Computed values

* LiH3N3C3Se3Cl [R3m], at 4 GPa: TASK calculated bandgap energy 1.32 eV
* monoclinic C₁₀H₈N₂Se₂ [P2₁/c]: rVV10 calculated bandgap energy 2.19 eV
* orthorhombic NaO₃Ta [Cmcm]: MACE-MPA-0+D3(BJ) (machine-learned potential) cell volume per atom 11.9 Å³/atom; vs experiment: NaO3Ta (Pnma): volume = 12.54 Å³/atom (diffraction)
* ScV2 [P6/mmm], +2% biaxial strain in the (0001) plane: hybrid DFT (HSE06) DOS within ~0.2 eV of EF 0.557 states/eV per atom, mean magnitude of the group velocity on the Fermi surface 4.168 10⁵ m/s, mean in-plane stress σ∥ (positive = tensile) 5.535 GPa
* orthorhombic Al₃MoTi₂ [Cmmm]: mBEEF cell volume per atom 15.4 Å³/atom
* tetragonal Ag₂Cu₂S₄Ti [I4̄2m]: DFT (PBEsol) elastic modulus C33 108.0 GPa, elastic modulus C44 21.16 GPa, polycrystalline Poisson's ratio ν (Hill average) 0.340, isotropic aggregate VP 4.669 km/s, S-wave velocity of the polycrystalline material 2.298 km/s, Debye temperature ΘD from the average sound velocity 287.9 K
* orthorhombic In₂Pu [Cmmm]: DFT (PBEsol) (remark: not the ground state; doubtful) formation energy -0.30 eV/atom
* CoTeMoO6 [P21212]: rVV10 (remark: not the ground state) cell volume per atom 13.3 Å³/atom; vs experiment: volume = 13.04 Å³/atom (298 K, diffraction)
* triclinic AuCaIn₄IrSr [P1], +2% biaxial strain in the (001) plane, other dimensions held: hybrid DFT (HSE06) DOS within ~0.4 eV of EF 0.391 states/eV per atom
* BaPb6 [Cmcm]: hybrid DFT (HSE06) formation energy -0.13 eV/atom
* Sc4Sb2PTe [P4/mmm]: hybrid DFT (HSE06) elastic modulus C33 178.0 GPa, elastic modulus C44 36.71 GPa, polycrystalline Poisson's ratio ν (Hill average) 0.244, isotropic aggregate VP 5.290 km/s, S-wave velocity of the polycrystalline material 3.078 km/s, Debye temperature ΘD from the average sound velocity 354.7 K
* orthorhombic NiPt₅ [Cmmm]: PBEsol+DMFT maximum PM-phase persistent d-shell moment 0.544 μB, maximum equal-time d-shell moment 1.077 μB, quasiparticle mass enhancement 1/Z 1.422